Calculated properties

At the HSEsol level, Mg$_3$Al$_2$Si$_3$O$_{12}$ garnet shows a cell parameter a of 11.375 Å. Measurements on it find a = 11.44 Å (garnet). At the r²SCAN level, rhombohedral perovskite CsGeBr$_3$ shows a cohesive energy per atom of 2.95 eV per atom. According to HSE06+D3, tetragonal perovskite BaTiO$_3$ has a second-order elastic constant C$_{33}$ of 160 GPa, a second-order elastic constant C$_{44}$ of 107 GPa and a second-order elastic constant C$_{66}$ of 142 GPa. In experiments on BaTiO3 (P4mm), the C33 is 165 GPa (tetragonal, single crystal, 298 K, constant electric field), the C44 is 54.4 GPa and the C66 is 134 GPa. At the PBE0 level, MnP-type PtGe shows a cell parameter a of 5.801 Å, a length of lattice vector b of 3.661 Å and a lattice parameter c of 6.124 Å. In the lab, it shows a = 5.732, b = 3.701, c = 6.088 Å (diffraction, on the paper's own axes). At the HSEsol level, O'3-NaNiO$_2$ [C2/m] shows a cell parameter a of 5.268 Å, a length of lattice vector b of 2.783 Å, a lattice parameter c of 5.530 Å and a unit-cell angle β of 110.72 deg. Experimentally, NaNiO2 (C2/m) has a = 5.319, b = 2.845, c = 5.583 Å (Rietveld refinement of powder X-ray and neutron diffraction, on the paper's own axes). At the LDA level, Al$_2$W$_3$O$_{12}$ [Pbcn] shows a second-order elastic constant C$_{33}$ of 123 GPa, a second-order elastic constant C$_{44}$ of 51.4 GPa and a second-order elastic constant C$_{66}$ of 27.3 GPa. At the r2SCAN+rVV10 level, α-P4S3 [Pnma] shows an enthalpy of formation of -0.15 eV per atom. Experimentally, it has a formation enthalpy of -155 kJ/mol (298 K, relative to red phosphorus). According to G0W0@HSE06, 1T-PtS$_2$ (lattice parameters and atomic positions from r2SCAN+rVV10) has a computed VBM–CBM gap of 1.32 eV. Experiment gives it a band gap of 0.95 eV. According to MS2, CsSCN [Pnma] has a cell parameter a of 8.114 Å, a length of lattice vector b of 6.352 Å and a lattice parameter c of 8.380 Å. Experimentally, CsSCN (Pnma) has a = 7.978, b = 6.332, c = 8.332 Å (diffraction, on the paper's own axes). According to r2SCAN+rVV10, antifluorite Li$_2$S has an average volume per atom of 15.2 Å3/atom. As measured, it has a volume of 15.62 Å³/atom (diffraction). At the B3LYP level, anti-ReO3 Cu$_3$N shows an average volume per atom of 14.5 Å3/atom. Measurements on it find a volume of 13.87 Å³/atom (diffraction). At the revPBE+D3 level, hcp Gd [P63/mmc] shows a compression modulus of 37 GPa. In experiments on Gd (P63/mmc), the bulk modulus is 38.3 GPa (measurement temperature between 1 and 300 K). At the r2SCAN+D3 level, Ga$_2$Sn$_2$S$_5$ [Pna2$_1$] shows an average volume per atom of 23.4 Å3/atom. Measurements on Ga2Sn2S5 (Pna21) find a volume of 23.33 Å³/atom (diffraction). At the r2SCANh level, KNb$_3$O$_8$ [Cmcm] (remark: the highest of several in any direction) shows a wavenumber of the LO mode at the zone centre of 1021 1/cm. At the OFR2 level, Cu3Au-type PdCu$_3$ shows an average volume per atom of 12.2 Å3/atom. Experiment gives PdCu3 (Pm-3m) a volume of 12.56 Å³/atom (diffraction). At the r²SCAN level, FeSi-type OsSi [P213] shows an average volume per atom of 13.5 Å3/atom. In experiments on it, the volume is 13.22 Å³/atom (diffraction).